DFT results

Cd2ZnCl6 (P-3m1, #164) by PBE+D3(BJ) → electron effective mass m* 0.37 m0
rock salt lithium chloride, biaxially strained by -2% in the (001) plane by CHGNet 0.3.0 (machine-learned potential) → energy difference ΔE with respect to the unstrained lattice 2.341 meV atom⁻¹, avg. in-plane stress (+ = tension) -1.240 GPa
rock salt vanadium monocarbide, biaxially strained by +1.6% in the (001) plane, cell otherwise fixed by DFT (PBEsol) → average nearest-neighbor distance 2.065 Å, shortest center-to-vertex distance in the C coordination polyhedron 2.065 Å, maximum distance from C to its first-shell neighbors 2.098 Å
Mg2Br3I (P3m1) by r²SCAN+rVV10 → cell volume per atom 28.4 Å3/atom
Ba5Mg4Eu4 (I4/m, #87) by PBE+U → largest on-site spin moment 6.840 μ_B
L10 NiFe, biaxially strained by -1.5% in the (100) plane by SevenNet-l3i5 (machine-learned potential) → cell volume per atom 11.1 Å3/atom [lab value: unstrained NiFe (P4/mmm): volume 11.49 Å³/atom (diffraction)]
BaCaTi2O6 (P4/mmm) by DFT (PBEsol) → electron effective mass m* 0.55 m0
Li2MgMnPd4 (R-3m, #166) by DFT (PBE) → total magnetic moment per atom 0.56 μ_B/atom
ordered CdS0.5Se0.5 (P3m1, #156) by PET-MAD-S 1.6 (machine-learned potential) → cell volume per atom 27.0 Å3/atom
NaVO2 (C2/m, #12), biaxially strained by +0.5% in the (001) plane by DFT (PBEsol) → DOS near EF (about ±0.4 eV) 0.561 states/eV per atom, largest on-site spin moment 1.506 μ_B, energy difference ΔE with respect to the unstrained lattice 0.334 meV atom⁻¹, avg. in-plane stress (+ = tension) 1.320 GPa [lab value: unstrained NaVO2 (C2/m): ordered moment 0.98 μB (powder, for V)]
HfZrGe2O8 (I-4, #82), biaxially strained by +3% in the (001) plane, cell otherwise fixed by HSE06@PBE → calculated smallest direct gap 5.404 eV
rutile-type vanadium difluoride, biaxially strained by +1% in the (001) plane, cell otherwise fixed by MACE-MPA-0 (machine-learned potential) → minimum optical phonon frequency ω_min at the Γ point (imaginary modes negative) 78.87 1/cm
In2Ga3AlSb6 (Pmm2) by PET-MAD-S 1.6 (machine-learned potential) → minimum optical phonon frequency ω_min at the Γ point (imaginary modes negative) 37.68 1/cm
BaCaW2S6 (P4/mmm, #123), in the unit cell of SrCaW2S6 by DFT (PBEsol) → average nearest-neighbor distance 2.518 Å, avg. NN distance at the Ba site (12 neighbors) 3.381 Å
ordered Ge1.5Si1.5N4 (Pm, #6), biaxially strained by +2% in the (100) plane by HSE06@PBE → calculated band gap Eg 4.08 eV
Li6NiCl8 (Fm-3m, #225) by MACE-MPA-0 (machine-learned potential) → cell volume per atom 18.2 Å3/atom
Ga6AlP7 (R3m, #160), uniaxial [11-20] strain of +3% by DFT (PBE) (remark: doubtful) → electron effective mass m* 0.33 m0
CoNi2Cu (I-4m2, #119) by DFT (PBEsol) → Drude plasma frequency for light polarized along c 5.430 eV, mean ρ0 × λ over crystal directions 6.923 10⁻¹⁶ Ω m², in-plane ρ0 × λ (⊥ c) 6.084 10⁻¹⁶ Ω m², ρλ product along [001] 9.558 10⁻¹⁶ Ω m²
B1 indium(III) nitride by BLYP → vL (polycrystal) 5.546 km/s, isotropic aggregate VS 3.286 km/s, Debye temperature from elastic constants 449.7 K [lab value: InN (P63mc): Debye temperature 660 K (298 K)]
ZrTiSn2Te8 (P2/m, #10) by LDA (VWN) → DOS near EF (about ±0.4 eV) 0.579 states/eV per atom
Mn2Tc2O7 (I4_1/amd, #141) by r2SCAN meta-GGA → largest on-site spin moment 4.500 μ_B
WAl3 (I4/mmm, #139) by DFT (PBEsol) → cell volume per atom 14.9 Å3/atom
Sb2FeGaO6 (R3, #146), biaxially strained by -3% in the (0001) plane by r2SCAN meta-GGA → total magnetic moment per atom 0.50 μ_B/atom
NbNF (Pmn21) by SevenNet-0 (machine-learned potential) → formation enthalpy -1.66 eV per atom
Cr3WSb4 (P2/m, #10) by SCAN → total magnetic moment per atom 1.08 μ_B/atom
In2Ca2AsSb (P4mm) by r2SCAN meta-GGA (remark: doubtful: it includes the strain energy of another functional's geometry) → formation enthalpy -0.65 eV per atom
Sr2TiReO6 (Fm-3m, #225) by r2SCAN meta-GGA → calculated band gap Eg 0.00 eV
CaFe2Te4 (Imma) by DFT (PBE) → DOS near EF (about ±0.4 eV) 1.001 states/eV per atom, largest on-site spin moment 1.947 μ_B
rutile vanadium(IV) oxide (P4_2/mnm, #136), biaxially strained by +1.2% in the (001) plane by MACE-MPA-0 (machine-learned potential) → cell volume per atom 10.5 Å3/atom [lab value: unstrained VO2 (P42/mnm): volume 9.77 Å³/atom (diffraction)]
Cs2Ni3ZrF12 (R-3m) by PBE+U → cell volume per atom 17.1 Å3/atom
L12 Pt3Sn, biaxially strained by -2.25% in the (110) plane by r2SCAN meta-GGA → minimum optical phonon frequency ω_min at the Γ point (imaginary modes negative) 72.57 1/cm
zirconium mononitride (F-43m, #216), in the unit cell of NbN by DFT (PBE) → DOS near EF (about ±0.2 eV) 0.316 states/eV per atom, mean magnitude of the group velocity on the Fermi surface 7.109 10⁵ m/s